DFT results

YLiBr4 [P2/m, No. 10] by LDA (remark: doubtful: it includes the strain energy of another functional's geometry) => formation energy -2.06 eV per atom
MnNi3Cu3 [I4mm] by MACE-MPA-0 (machine-learned potential) => elastic constant C44 104.6 GPa, Poisson's ratio (Hill average) 0.315, longitudinal speed of sound in a polycrystal 5.311 km/s, transverse speed of sound in a polycrystal 2.762 km/s, elastic Debye temperature 404.1 K
ZrPr2O2 [I4/mmm, No. 139] by PBEsol (remark: doubtful: the cells may be in different spin or electronic states, so their differences needn't come from the stated change) => formation energy -1.90 eV per atom
ZnRu2CrN [P4/mmm, No. 123] by PBEsol (remark: doubtful) => shear modulus (Hill average) 130.7 GPa, Young's modulus (Hill average) 332.6 GPa, elastic constant C11 483.1 GPa, elastic constant C12 148.6 GPa, Poisson's ratio (Hill average) 0.273, longitudinal speed of sound in a polycrystal 6.734 km/s
RhIrFe2Hf4 [P4/mmm, No. 123] by PET-OMat-S (machine-learned potential) => bulk modulus 172 GPa
Nb3CAs [Cmcm] by r²SCAN+SOC => volume 14.9 Å³ per atom
K2NiF4-type dipotassium manganese tetrafluoride by r²SCAN => magnetic moment 0.71 μB per atom
V3TeSe5 [Cm, No. 8], lattice parameters set to Ta3TeSe5 values by HSE06+D3(BJ) (remark: doubtful) => density of states within about 0.2 eV of the Fermi level 0.207 states/eV per atom
In4Sc2Ca [I4/mmm, No. 139] by r²SCAN => density 5.634 g/cm³, mean distance to the nearest neighbour 3.046 Å, lattice constant a 7.440 Å, lattice constant c 6.275 Å, mean distance from the Sc site to its 10 nearest neighbours 3.112 Å
MnBSn [P2_1/m, No. 11] by PBEsol => density of states within about 0.2 eV of the Fermi level 0.582 states/eV per atom
In2AuCuPd6 [P-1, No. 2], biaxial ε∥ = +0.8%, (001) plane by PBEsol => calculated band gap 0.00 eV
SeOH2 [Pca2_1, No. 29] by TASK => hole mass (harmonic mean over directions) 1.858 m_e
Zn5Sr [F-43m, No. 216] by MS-PBEl => calculated band gap 0.00 eV
HgInLaS3 [Cmcm, No. 63], +1% uniaxial strain parallel to [100] by r²SCAN => lattice constant a 4.321 Å, lattice constant b 14.70 Å, lattice constant c 10.76 Å, density 5.348 g/cm³, mean distance to the nearest neighbour 2.594 Å, shortest distance from In to its first shell of neighbours 2.784 Å
Zr2TiV2N5 [R3m, No. 160], -1.5% uniaxial strain parallel to [0001] by PBEsol => volume 9.9 Å³ per atom
Nb2Mo5 [R-3m] by PET-OMat-S (machine-learned potential) => shear modulus (Hill average) 89.83 GPa, Young's modulus (Hill average) 238.3 GPa, Poisson's ratio (Hill average) 0.326, longitudinal speed of sound in a polycrystal 6.025 km/s, transverse speed of sound in a polycrystal 3.058 km/s, elastic Debye temperature 401.4 K
Ni2PdFeMn2 [P3m1, No. 156] by PET-OMat-S (machine-learned potential) => formation energy 0.03 eV per atom
C36H30N4 [P-1, No. 2] by rVV10 (remark: doubtful) => lattice constant a 6.820 Å; vs experimental value: a = 6.993, b = 9.675, c = 10.909 Å (single crystal, 296 K, single-crystal X-ray diffraction, on the paper's own axes)
Al2NiV2B2 [Cmmm, No. 65] by PBEsol => volume 10.5 Å³ per atom
Ga2Ni2ScSr [P-3m1, No. 164], lattice parameters set to SrScPt2Ga2 values by r²SCAN (remark: doubtful: a control may not isolate what it is meant to, or may not be quite as described) => density of states within about 0.2 eV of the Fermi level 0.582 states/eV per atom, shear modulus (Hill average) 31.55 GPa, Young's modulus (Hill average) 78.60 GPa, elastic constant C11 124.2 GPa, elastic constant C12 38.85 GPa, elastic constant C13 17.15 GPa
Mg2FeO4 [Cmmm], spins up-up-down by MS-B86bl => magnetic moment 0.10 μB per atom
Al3CuCo2 [P4/mmm, No. 123], biaxial ε∥ = +1.5%, (100) plane by HSE06 => density of states within about 0.2 eV of the Fermi level 0.258 states/eV per atom, energy relative to the unstrained cell 4.425 meV/atom, mean in-plane stress, positive in tension 4.277 GPa
C2H6Hg [P2_1/c, No. 14], shear strain of +1.12% between the [001] and [010] directions by rVV10 => electron effective mass 0.79 electron masses
PdPt4FeSb [P4/mmm, No. 123] by r²SCAN => formation energy -0.32 eV per atom